Crystal & Space group & System & Method & Remark & Result & experimental value \\
\hline
In$_4$Ca$_3$Ge$_2$ & P31m & Al$_\text{In}$ center (12-fold site), 1 in every 12 substituted & HSE06 & - & mean density of states in a window of roughly ±0.4 eV centred on E$_F$ 0.311 states/eV per atom & - \\
(100) Ru$_2$V$_5$ surface & C2/m & t$_{film}$ = 9.3 Å & r²SCAN & - & work function Φ 3.99 eV & - \\
α-GaAgO$_2$ & R-3m & - & OFR2 & - & theoretical largest energy gap near the Fermi level 0.698 eV; theoretical occupied-unoccupied gap 0.698 eV & band gap 2.38 eV (α, delafossite) \\
(110) SnTiS$_4$ surface & Imma & t$_{film}$ = 7.5 Å & PET-OMat-S (machine-learned potential) & - & surface energy per unit area 0.27 J m⁻² & - \\
YCoSn & Pnma & (100) surface, 14.4 Å film & PBEsol & - & work function Φ 4.34 eV & - \\
Ga$_3$N$_2$P & Imm2 & - & PBEsol & - & cell volume per atom 13.9 A^3/atom & - \\
GeS & - & sheet & PBEsol & doubtful & IP 6.53 eV & - \\
TiCoNiZn & F-43m & - & HSEsol & - & mean density of states in a window of roughly ±0.4 eV centred on E$_F$ 0.575 states/eV per atom & - \\
MnCaGe$_2$O$_7$ & C2 & Ar$_\text{i}$ (q = 0) center, periodic cell with 33 atoms & TASK & - & M$_{tot}$ per cell 9 μ_B; largest local magnetic moment (spin contribution) 3.114 μ_B & - \\
(110) Zr$_4$CN$_3$ surface & P4/mmm & t$_{film}$ = 11.5 Å & LDA & - & theoretical energy band gap 0.00 eV & - \\
(110) AgPdSr$_2$ surface & P4/mmm & t$_{film}$ = 10.6 Å & PBEsol & - & theoretical energy band gap 0.00 eV & - \\
ZnCoIr$_2$ & - & (110) film, t ≈ 8 Å, outermost Co atoms replaced with Ru & LDA & - & mean density of states in a window of roughly ±0.2 eV centred on E$_F$ 1.323 states/eV per atom; spin polarization near E$_F$ -9.17 %; largest local magnetic moment (spin contribution) 0.840 μ_B & - \\
(110) AlCo$_2$Zr surface & Fm-3m & t$_{film}$ = 8.5 Å & HSE06 & doubtful & work function Φ 3.78 eV & - \\
CdO & I4/m & v$_\text{O}$ (q = 0) center, periodic cell with 24 atoms & DD-PBE0 & - & theoretical largest energy gap near the Fermi level 2.299 eV; theoretical occupied-unoccupied gap 2.299 eV & undoped CdO (Fm-3m): optical gap 2.5 eV (direct) \\
ZnAuLa$_2$Si$_2$ & P-6m2 & Y$_\text{La}$ center, 1 in every 8 substituted & PET-MAD-S 1.6 (machine-learned potential) & - & substitution energy E$_{sub}$ 0.10 eV & - \\
Engel's salt (KMgH$_9$C$_2$O$_{10}$) & - & - & r²SCAN & - & a-axis length 5.304 Å; unit cell dimension b 6.663 Å; c lattice constant 6.984 Å & - \\
Pt6CuNi3Al6 & I4mm & - & r²SCAN & - & ΔH$_f$ -0.57 eV per atom & - \\
Sr2PtZn7 & P-4m2 & neutral Pt-on-Zn antisite (site 1 of 5), 30-atom cell & HSE06 & - & mean density of states in a window of roughly ±0.4 eV centred on E$_F$ 0.376 states/eV per atom & - \\
(11-20) Hg$_3$MgS$_3$Se surface & R3m & t$_{film}$ = 6.3 Å & r²SCAN & - & E$_{vac}$ − E$_{CBM}$ 4.30 eV & - \\
rhombohedral Bi2Se3 & R-3m & Al substituting for Bi, 1 in 14 & rVV10 & - & substitution energy E$_{sub}$ -0.55 eV & - \\
CoTi$_6$Se$_2$ & P31m & Co$_\text{Se}$ (q = 0) center, periodic cell with 27 atoms & r²SCAN & - & mean outward relaxation of the nearest neighbours around the defect -0.069 Å; largest host-atom relaxation distance 0.114 Å & - \\
PdTi$_6$Sb$_2$ & P31m & v$_\text{Ti}$ (q = 0) center (13-fold site), periodic cell with 27 atoms & LDA & - & mean density of states in a window of roughly ±0.4 eV centred on E$_F$ 1.100 states/eV per atom & - \\
(001) IrBaGe surface & P2$_1$3 & t$_{film}$ = 6.7 Å & HSE06 & - & IP 2.83 eV & - \\
(110) NaKRbSb surface & F-43m & t$_{film}$ = 11.5 Å & HSE06 & - & surface energy per unit area 0.26 J m⁻² & - \\
ZnSnSeTe & P6$_3$mc & - & rVV10 & - & electron effective mass m* 0.10 m_0 & - \\
BaPtZnIn & R3m & - & PBEsol & - & mean density of states in a window of roughly ±0.2 eV centred on E$_F$ 0.508 states/eV per atom; avg. Fermi velocity v$_F$ 4.652 10⁵ m/s; Voigt–Reuss–Hill shear modulus 18.10 GPa; Young's modulus E in the Hill approximation 49.02 GPa; elastic tensor component C$_{11}$ 102.8 GPa; elastic tensor component C$_{12}$ 56.84 GPa & - \\
RhCaN & P4$_2$/mmc & Mn$_\text{Rh}$ center, 1 in every 8 substituted & r²SCAN & - & a-axis length 3.745 Å; c lattice constant 6.880 Å; mean distance between the dopant and its 2 nearest neighbours 1.838 Å; ΔV/V (per-atom volumes) -0.662 % & - \\
Li2YBiTe4 & P2/m & - & r²SCAN & - & a-axis length 7.535 Å; unit cell dimension b 4.375 Å; c lattice constant 7.614 Å & - \\
Fe$_4$NbZr & F-43m & - & PBEsol+DMFT & - & largest paramagnetic-state d-shell local moment at long times 0.668 μ_B; maximum equal-time d-shell moment 1.927 μ_B; quasiparticle mass enhancement 1.808 & - \\
chalcopyrite MgSiAs2 & I-42d & - & N12-SX & - & theoretical largest energy gap near the Fermi level 1.924 eV; theoretical occupied-unoccupied gap 1.924 eV & band gap 1.83 eV \\
Ga$_2$Nb$_3$Ta$_3$N$_2$ & Cm & - & r2SCAN+SOC & - & mean density of states in a window of roughly ±0.4 eV centred on E$_F$ 0.409 states/eV per atom & - \\
ZrAg$_2$Rb$_2$Se$_2$Te$_2$ & C2 & - & vdW-DF3-opt1 & - & theoretical largest energy gap near the Fermi level 1.547 eV; theoretical occupied-unoccupied gap 1.547 eV & - \\